Within MACE-MPA-0 (machine-learned potential), CuBiO2 in C2/m is found to have a shear modulus (Hill average) of 16.55 GPa, a Young's modulus (Hill average) of 44.73 GPa, a Poisson's ratio (Hill average) of 0.351, a longitudinal speed of sound in a polycrystal of 3.162 km/s, a transverse speed of sound in a polycrystal of 1.515 km/s and an elastic Debye temperature of 195.2 K.
Co4Fe5Ge in C2/m was studied in PET-OMat-S (machine-learned potential), where its shear modulus (Hill average) equals 86.91 GPa, its Young's modulus (Hill average) equals 224.2 GPa, its Poisson's ratio (Hill average) equals 0.290, its longitudinal speed of sound in a polycrystal equals 5.915 km/s, its transverse speed of sound in a polycrystal equals 3.218 km/s and its elastic Debye temperature equals 471.8 K.
Within PET-OMAD-S (machine-learned potential), Zr6ZnBiSb in P-6 is found to have a shear modulus (Hill average) of 49.40 GPa, a Young's modulus (Hill average) of 127.2 GPa, a highest zone-centre vibration of the computed cell of 247.6 cm⁻¹, an energy of mixing from Zr6ZnSb2 and Zr6ZnBi2 in the P-62m structure of -1.438 meV/atom, a Poisson's ratio (Hill average) of 0.288 and a longitudinal speed of sound in a polycrystal of 4.543 km/s.
Al2In3P2As3 in Imm2 was studied in PET-OMat-S+D3(BJ) (machine-learned potential), where its shear modulus (Hill average) equals 32.52 GPa, its Young's modulus (Hill average) equals 83.69 GPa, its Poisson's ratio (Hill average) equals 0.287, its Vickers hardness (empirical estimate) equals 4.911 GPa, its longitudinal speed of sound in a polycrystal equals 4.880 km/s and its transverse speed of sound in a polycrystal equals 2.668 km/s.
AlCa2GeP in P2_1/m was studied in PET-OMat-S+D3(BJ) (machine-learned potential), where its shear modulus (Hill average) equals 28.13 GPa, its Young's modulus (Hill average) equals 71.74 GPa and its Poisson's ratio (Hill average) equals 0.275.
AgCa2C in Cmcm was studied in PET-MAD-S 1.6 (machine-learned potential), where its shear modulus (Hill average) equals 17.85 GPa, its Young's modulus (Hill average) equals 47.35 GPa, its highest zone-centre vibration of the computed cell equals 444.4 cm⁻¹, its Poisson's ratio (Hill average) equals 0.326, its longitudinal speed of sound in a polycrystal equals 4.254 km/s and its transverse speed of sound in a polycrystal equals 2.161 km/s.
Ni5PdFe2Mn2 in Pmmm was studied in SevenNet-l3i5 (machine-learned potential), where its shear modulus (Hill average) equals 47.05 GPa, its Young's modulus (Hill average) equals 129.2 GPa, its highest zone-centre vibration of the computed cell equals 271.6 cm⁻¹, its Poisson's ratio (Hill average) equals 0.373, its longitudinal speed of sound in a polycrystal equals 5.168 km/s and its transverse speed of sound in a polycrystal equals 2.322 km/s.
SnCu2MgSe4 in Pmn2_1 was studied in PET-OMat-S (machine-learned potential), where its shear modulus (Hill average) equals 19.76 GPa, its Young's modulus (Hill average) equals 52.69 GPa, its Poisson's ratio (Hill average) equals 0.333, its longitudinal speed of sound in a polycrystal equals 4.007 km/s, its transverse speed of sound in a polycrystal equals 2.003 km/s and its elastic Debye temperature equals 229.7 K.
NiC2N2S2 in C2/m was studied in rev-vdW-DF2, where its shear modulus (Hill average) equals 13.12 GPa, its Young's modulus (Hill average) equals 34.17 GPa, its largest spin moment on one atom equals 1.282 μB and its Poisson's ratio (Hill average) equals 0.302. Experimentally, it has an ordered moment of 1.75 μB (for Ni, 1.5 K, neutron powder diffraction).
Within PET-OMat-S (machine-learned potential), Zn2SeTe in I-42d is found to have a shear modulus (Hill average) of 23.60 GPa, a Young's modulus (Hill average) of 60.82 GPa, an elastic constant C11 of 67.66 GPa, an elastic constant C12 of 37.63 GPa, an elastic constant C13 of 38.36 GPa and an elastic constant C33 of 67.51 GPa.
Within PET-OMAD-S (machine-learned potential), PtRhSr2N in P4/mmm is found to have a shear modulus (Hill average) of 37.49 GPa, a Young's modulus (Hill average) of 97.13 GPa, an elastic constant C11 of 123.5 GPa, an elastic constant C12 of 28.74 GPa, an elastic constant C13 of 35.33 GPa and an elastic constant C33 of 337.5 GPa.
Within PET-OMat-S (machine-learned potential), W6Ta5Hf in Immm is found to have a shear modulus (Hill average) of 56.73 GPa, a Young's modulus (Hill average) of 156.8 GPa, a Poisson's ratio (Hill average) of 0.382, a longitudinal speed of sound in a polycrystal of 4.114 km/s, a transverse speed of sound in a polycrystal of 1.801 km/s and an elastic Debye temperature of 234.1 K.
InB2As3 in Imm2 was studied in r2SCAN meta-GGA, where its shear modulus (Hill average) equals 71.20 GPa, its Young's modulus (Hill average) equals 172.7 GPa, its Poisson's ratio (Hill average) equals 0.213, its longitudinal speed of sound in a polycrystal equals 5.877 km/s, its transverse speed of sound in a polycrystal equals 3.550 km/s and its elastic Debye temperature equals 448.4 K.
Within SevenNet-l3i5 (machine-learned potential), GaZr3C in Cmcm is found to have a shear modulus (Hill average) of 46.02 GPa, a Young's modulus (Hill average) of 122.2 GPa, a highest zone-centre vibration of the computed cell of 513.9 cm⁻¹, a Poisson's ratio (Hill average) of 0.328, a longitudinal speed of sound in a polycrystal of 5.244 km/s and a transverse speed of sound in a polycrystal of 2.652 km/s.
Within rigid-ion Morse (force field), AlFeMgO4 in Imma (remark: not the ground state) is found to have a shear modulus (Hill average) of 67.61 GPa, a Young's modulus (Hill average) of 182.8 GPa, a Poisson's ratio (Hill average) of 0.352, a longitudinal speed of sound in a polycrystal of 8.352 km/s, a transverse speed of sound in a polycrystal of 3.996 km/s and an elastic Debye temperature of 629.7 K. In the lab, AlFeMgO4 (spinel, Fd-3m) shows a Debye temperature of 500 K.
Cu4Y3Si2 in C2/m was studied in PET-OMat-S (machine-learned potential), where its shear modulus (Hill average) equals 43.72 GPa, its Young's modulus (Hill average) equals 112.4 GPa, its Poisson's ratio (Hill average) equals 0.285, its longitudinal speed of sound in a polycrystal equals 5.036 km/s, its transverse speed of sound in a polycrystal equals 2.760 km/s and its elastic Debye temperature equals 346.1 K.